First-principles data

InAl2P3 (P3m1, trigonal), (11-20) slab, 4.0 Å film by PET-OMAD-S+D3(BJ) (machine-learned potential) -> surface energy 1.0 J m⁻²
melilite-type Ba2ZnGe2O7, V_Ba^× defect, 24-atom cell, from the pure elements by DFT-r2SCAN -> formation energy 10.8 eV
ordered Ge2.5Si0.5N4 (I-4, tetragonal), Bi_Ge defect (site 2 of 2), 20% Bi by revPBE+D3(BJ) (remark: doubtful) -> total spin magnetic moment of the cell 0.120 Bohr magnetons, max. atomic spin moment ms 0.019 Bohr magnetons
ordered Cs0.5Rb0.5Cl0.5I0.5 (R3m, rhombohedral), (11-20) slab, 7.7 Å film by DFT-PBE -> surface energy 0.2 J m⁻²
ordered SrZr0.5Ti0.5O3 (Fm-3m, cubic) by DFT-r2SCAN -> atomic volume 13 Å^3/atom
NiPtCo2Al8 (P422, tetragonal) by MACE-MPA-0 (machine-learned potential) -> polycrystalline shear modulus in the Voigt-Reuss-Hill approximation 50.69 GPa, Hill Young's modulus EH 132.8 GPa, ω_max(Γ) of the simulation cell 351.6 cm⁻¹, energy relative to the composition-weighted average of PtCoAl4 and NiCoAl4 in their I422 forms 2.509 meV/atom, νH 0.310, longitudinal sound velocity vl (polycrystalline) 5.733 km/s
YSc2AlGa2N6 (Pmm2, orthorhombic) by DFT-PBE -> harmonic mean of the directional hole effective masses 0.535 m_e
scheelite LaNbO4, (001) slab, 5.7 Å film by DFT-PBEsol -> surface energy 0.7 J m⁻²
ordered Na0.5Li0.5H2OCl (Cmcm, orthorhombic) by DFT-PBE -> mean Na–neighbor distance (2 nearest neighbors) 2.407 Å
ordered Ga0.2Al0.8P0.6As0.4 (Cm, monoclinic), V_Al^× defect (next to 2 As and 2 P), 30-atom cell by DFT-PBE (remark: doubtful: the moment doesn't fit the electron count, so bands are partly filled on this k-mesh) -> total spin magnetic moment of the cell 0.659 Bohr magnetons, max. atomic spin moment ms 0.097 Bohr magnetons
Co2Pd (P-3m1, trigonal), (11-20) slab, 3.8 Å film by DFT (LDA) -> surface energy 2.5 J m⁻²
SnPtSe4 (P2/m, monoclinic), isolated sheet, 1 layer by PBE+D3(BJ) -> cleavage energy Ecl 0.5 J m⁻²
Nb4CN2 (I-4m2, tetragonal), N_i^× defect, 35-atom cell, from the pure elements by DFT-PBEsol -> formation energy -1.8 eV
Pd3PtSe8 (R-3) by DFT-PBEsol -> near-Fermi-level density of states (DOS, window half-width ≈ 0.4 eV) 0.568 states/eV per atom, energy relative to the composition-weighted average of PdSe2 and PtSe2 in their Pa-3 forms -0.012 meV/atom
InBAs2 (P-4m2, tetragonal) by LAK -> computed band gap 0.2 eV
ordered WSe1.75S0.25 (R3m, rhombohedral) by r2SCAN+D3(BJ) -> effective mass of electrons 0.54 m_e
Nb5Se2S2 (C2/m), (001) surface, 6.9 Å film by WC (remark: doubtful: it includes the strain energy of another functional's geometry) -> surface energy 0.9 J m⁻²
GaAl2N3 (Cmc21, orthorhombic) by vdW-DF-C09 -> computed width of the largest electronic gap close to EF 3.142 eV, computed occupied-unoccupied gap 3.142 eV; vs experiment: GaAl2N3 (alloy, P63mc): band gap = 4.87 eV (film, optical transmittance and reflectance)
stannite Cu2CdSnS4, P_S defect, 1 in 16 by PBEsol+D3(BJ) -> computed occupied-unoccupied gap 0.000 eV
HfTiO4 (P21/m), (010) surface, 7.3 Å film by DFT-PBE -> ionization potential (IP) 7.4 eV
La2Cu2Cd (Cmmm), (100) surface, 6.5 Å film by SevenNet-l3i5 (machine-learned potential) -> surface energy 0.6 J m⁻²
CoAuAs2S2 (P21, monoclinic) by DFT-PBE -> ΔHf -0.2 eV per atom
ordered Mg0.5Zn0.5O (P3m1, trigonal), V_Zn^× defect (site 1 of 2), 32-atom cell by revPBE+D3(BJ) -> total spin magnetic moment of the cell 1.991 Bohr magnetons, max. atomic spin moment ms 0.393 Bohr magnetons
Ag, (0001) film, about 14 Å thick, with Ti for the outermost Ag by vdW-DF-C09 -> work function φ 3.9 eV